Bi5Cd2Ga (Cm), (31-2)-oriented surface by r²SCAN+rVV10 → E_surf 0.47 J/m2
Th5Ge3 (P63/mcm), (11-22) surface by r²SCAN+rVV10 → work function Φ 3.26 eV
Fe2GeSi (P4/mmm) by r2SCAN → shear modulus G 85 GPa, modulus of elasticity 228 GPa
Th3Ni4Ge4 (Immm) by r2SCAN → shear modulus G 56 GPa, modulus of elasticity 148 GPa
Cd8SSe7 (F-43m) by r2SCAN → net magnetic moment μ 0.00 μB/atom
SrCu2Ga (R-3m) by r2SCAN → volume 20.7 Å³/atom [observed: volume = 20.96 Å³/atom (diffraction)]
Ba2Sb2O7 (Imma) by an optimally tuned hybrid (PBE-based, with a spin-orbit correction) → computed difference between the minimum direct gap and the fundamental gap with the optimally tuned hybrid functional 0.35 eV
Al2AsCuSe2 (I-4m2) by r2SCAN → computed band gap 1.14 eV
Hf2S3 (C2/m) by r²SCAN+rVV10 → net magnetic moment μ 0.00 μB/atom
TaMn2 (P63/mmc), (11-20) surface by RPBE → DFT (RPBE) adsorption energy for H* -0.77 eV, E_ads of CH3 (RPBE) 0.29 eV, RPBE adsorption energy difference ΔE_H − ΔE_CH3 -1.06 eV
SSb3Sc4 (R-3m), (01-15)-oriented surface by r²SCAN+rVV10 → work function Φ 4.00 eV
LiAlTe2 (I-42d) by r²SCAN+rVV10 → shear modulus G 14.3 GPa, modulus of elasticity 37.3 GPa
Cu8NaO24Sr15 (C2) by r²SCAN+U → maximum local magnetic moment 0.53 Bohr magnetons, net magnetization 0.00 T
AuRb2Sb (Cmcm) by r²SCAN+rVV10 → ρ 5.56 g cm⁻³, energy above the lowest-energy combination of other phases -36 meV atom⁻¹, E_coh 2.64 eV/atom
PdSnF6 (R-3) by r²SCAN (on a learned potential's structures, which DFT didn't relax again where its forces were small, with any size correction from that potential's own relaxations) (remark: here with no correction for the supercell's size) → 3D F vacancy migration barrier 1.441 eV
nickel by r²SCAN+rVV10 → shear modulus G 113 GPa, modulus of elasticity 290 GPa [observed: shear modulus = 80 GPa, Young's modulus = 207 GPa (fcc, average)]